Simulation summary

When Ge1 Si2 [I-4m2] (under biaxial strain of -1% in the (001) plane) is calculated with SCAN, the average volume per atom is 20.6 Å³/atom. We ran RPBE on Li1 Ni1 O1 S1 [R3m] (external pressure of 16 GPa) and found that its average volume per atom is 10.2 Å³/atom. When Hf4ZrSe10 [P-3m1] (-2.4% biaxial strain in the (0001) plane) is calculated with SevenNet-l3i5+D3(BJ) (machine-learned potential), the average volume per atom is 23.8 Å³/atom. When C4 Ta2 Ti1 V1 [C2/m] (under uniaxial strain of +1% in the [010] direction) is calculated with PET-MAD-S 1.6 (machine-learned potential), the average volume per atom is 10.4 Å³/atom. When C1 O8 Si2 Sn1 [C2] is calculated with DFT (LDA), the average volume per atom is 11.3 Å³/atom. When zincblende cadmium sulphide [F-43m] (external pressure of 1 GPa) is calculated with Stillinger-Weber (force field), the average volume per atom is 24.4 Å³/atom. Measurements on CdS (F-43m) at ambient pressure find a volume of 24.81 Å³/atom (diffraction). When Si1 Sn1 [P63/mmc] is calculated with DFT (PBEsol), the average volume per atom is 26.8 Å³/atom. We ran SevenNet-0 (machine-learned potential) on Ge1 O4 Ti1 [Pnc2] and found that its average volume per atom is 10.0 Å³/atom.